DFT results

1. dugganite-type Pb3Zn3V2TeO14: DFT-r2SCAN E_form -1.83 eV atom⁻¹
2. Y4SiC2 (space group Cmcm), (130) surface: r2SCAN+rVV10 surface energy 1.19 J/m2
3. LiCd2GaTe4 (space group I-4): DFT-HSE06 calculated lowest direct bandgap 1.92 eV
4. Nb3Ga2 (space group P4/mbm): DFT-r2SCAN atomic volume 16.7 Å3/atom; vs experiment: volume 16.77 Å³/atom (diffraction)